khatyrkite (CuAl$_{2}$) / r²SCAN / volume per atom 14.4 Å^3/atom; vs measured: volume 14.96 Å³/atom (diffraction)
scandium indium zirconium nitride (Sc$_{3}$InZr$_{2}$N$_{6}$) (space group P-3m1, #164) / r²SCAN / volume per atom 12.8 Å^3/atom